Computed values

## monoclinic S1 Sc6 Se5 [C2/m], (0 1 0) face, 5.7 Å slab
DFT (r2SCAN) results
density of states within about 0.2 eV of the Fermi level: 0.580 states/eV per atom

## CsAuI4O12 [C2], neutral I vacancy (site 2 of 2), 36-atom cell
hybrid DFT (HSE06) results
calculated widest gap near the Fermi level: 2.892 eV
calculated gap between filled and empty levels: 2.892 eV
net spin moment of the cell: 1 μB
largest spin moment on one atom: 0.326 μB
expt.: undoped CsAuI4O12 (C2): band gap 2.6 eV

## trigonal yttrium fluoride [P3̄c1], neutral point defect V_F (next to 6 F and 3 Y), 24-atom cell, F-rich growth conditions
hybrid DFT (HSE06) results
remark: doubtful: it includes the strain energy of another functional's geometry
defect formation energy: 6.36 eV

## tetragonal spinel GeCu₂O₄, point defect Ga_Ge, site fraction 1/4
SOGGA results
substitution energy: 0.38 eV

## hexagonal InGaO₃, point defect Cr_In, site fraction 1/6
DFT (PBEsol) results
calculated widest gap near the Fermi level: 1.015 eV
calculated gap between filled and empty levels: 0.220 eV
expt.: undoped InGaO3 (β-Ga2O3 type, C2/m): band gap 3.3 eV (approximate)

## tetragonal Br2 Cl4 Cs2 Ge1 [I4/mmm], (1 0 1) face, 11.9 Å slab
SCAN results
electron affinity: 4.43 eV

## tetragonal Al4 Ge2 Rh1 Y2 [I4/mmm], (1 0 0) face, 8.3 Å slab
WC results
work function: 3.75 eV

## tetragonal Ni4 Pd1 [I4/m], (1 1 0) face, 4.0 Å slab
hybrid DFT (HSE06) results
density of states within about 0.2 eV of the Fermi level: 0.272 states/eV per atom
spin polarisation near the Fermi level: -8.02 %
largest spin moment on one atom: 1.024 μB

## orthorhombic In2 S1 Te2 [Imm2], (1 0 0) face, 8.7 Å slab
vdW-DF-cx results
ionization energy: 5.58 eV

## tetragonal Co3 Mn4 Rh1 [I4/mmm], (1 0 0) face, 10.1 Å slab
BEEF-vdW results
calculated band gap: 0.00 eV

## B1 cadmium selenide, point defect Ru_Cd, 3.7% Ru-doped
B1WC results
net spin moment of the cell: 0.017 μB
largest spin moment on one atom: 0.020 μB

## VNb2TaO8 [Imm2], (010) surface, 3.4 Å film
DFT (r2SCAN) results
remark: not the ground state
net moment: 0.17 μB/atom

## HfMoGe [Pnma], (100) surface, 10.4 Å film
DFT-LDA results
remark: doubtful: it includes the strain energy of another functional's geometry
surface energy: 2.96 J/m2

## rhombohedral Ca1 Ir1 O6 Sr3 [R3̄c], point defect F_O, site fraction 1/24
MS0 results
remark: doubtful: it includes the strain energy of another functional's geometry
substitution energy: -0.86 eV

## orthorhombic titanium monosilicide [Cmmm], (1 0 0) face, 16.2 Å slab
HSEsol results
remark: doubtful
density of states within about 0.2 eV of the Fermi level: 0.417 states/eV per atom

## orthorhombic Cs1 Ga1 Hg2 Se4 [I222], (0 1 0) face, 12.4 Å slab
hybrid DFT (HSE06) results
mean distance to the nearest neighbour: 2.606 Å
distance between the film's outermost nuclei: 11.39 Å
shortest distance between two atoms: 2.426 Å

## cubic trinickel silicide [Pm3̄m], point defect Bi_Si, site fraction 1/8
optB86b-vdW results
substitution energy: 2.90 eV

## hexagonal scandium monotelluride [P6₃/mmc]
DFT (r2SCAN) results
lattice constant a: 4.132 Å
lattice constant c: 13.75 Å
expt.: a = 4.097, c = 13.602 Å (293 K, diffraction)

## monoclinic B15 Ga3 O2 P16 [Cm], two dopants in close proximity
DFT (r2SCAN) results
shortest distance between the two O atoms: 3.287 Å

## monoclinic monocalcium aluminate [P2₁/m], point defect Pt_Al (site 2 of 2), 12.5% Pt-doped
CAM-B3LYP results
remark: doubtful
calculated widest gap near the Fermi level: 5.848 eV

## tetragonal Ba1 O4 Ru1 [I4₁/a]
DFT (r2SCAN) results
remark: not the ground state
largest spin moment on one atom: 1.108 μB

## orthorhombic N1 Sc8 Se7 [Fmmm], two dopants in close proximity
DFT (r2SCAN) results
density of states within about 0.4 eV of the Fermi level: 0.570 states/eV per atom

## tetragonal O4 Pt1 Sn1 [I4₁md]
MS-B86bl results
remark: doubtful: it includes the strain energy of another functional's geometry
energy of formation: -0.92 eV/atom

## tetragonal Al2 Co1 Hf2 Ir2 Ni1 [P4̄m2], point defect Pt_Ir (site 1 of 2), site fraction 1/8
DFT (PBEsol) results
remark: doubtful
net spin moment of the cell: 4.519 μB

## monoclinic iodine [C2], point defect Se_I (site 3 of 4), site fraction 1/24
DFT-LDA results
remark: doubtful: it includes the strain energy of another functional's geometry
substitution energy: 0.96 eV

## tetragonal ordered Mg₀.₅Hg₀.₅Te [P4̄m2], neutral point defect V_Hg, relative to the pure elements, supercell of 32 atoms
MACE-MPA-0 (machine-learned potential) results
defect formation energy: 1.04 eV

## TaCo8 [I4/mmm]
DFT (PBEsol) results
transverse speed of sound in a polycrystal: 3.213 km/s
elastic Debye temperature: 480.1 K

## tetragonal Hf4 Ru1 Zn3 [P4/mmm], (1 1 0) face, 9.2 Å slab
DFT (PBEsol) results
surface energy: 1.97 J/m2

## Pd4Au3, (001) film, about 10 Å thick ({110} on the underlying cubic axes)
DFT-LDA results
density of states within about 0.2 eV of the Fermi level: 1.243 states/eV per atom

## cubic Ag1 Bi1 Mg1 [F4̄3m], (1 1 0) face, 21.1 Å slab
DFT-LDA results
calculated band gap: 0.00 eV

## tetragonal Al3 Cu1 Ru2 [P4/nmm]
hybrid DFT (HSE06) results
remark: doubtful: it includes the strain energy of another functional's geometry
energy of formation: -0.71 eV/atom

## orthorhombic Ag3 Ca5 Y1 [Amm2]
DFT-LDA results
remark: doubtful: it includes the strain energy of another functional's geometry
energy of mixing from Ca2Ag and Y2Ag in the P-62m structure: 35.77 meV/atom